{"formula": "Cd3Pd", "sg": "Pm-3m", "case": "uniaxial [001] strain of +1.5%", "xc": "vdW-DF2", "volume [Å³ per atom]": 21.2}
{"formula": "BiNaO3", "sg": "R3c", "xc": "DFT (LDA)", "volume [Å³ per atom]": 13.2, "experiment": "BiNaO3 (R-3): volume = 14.31 Å³/atom (diffraction)"}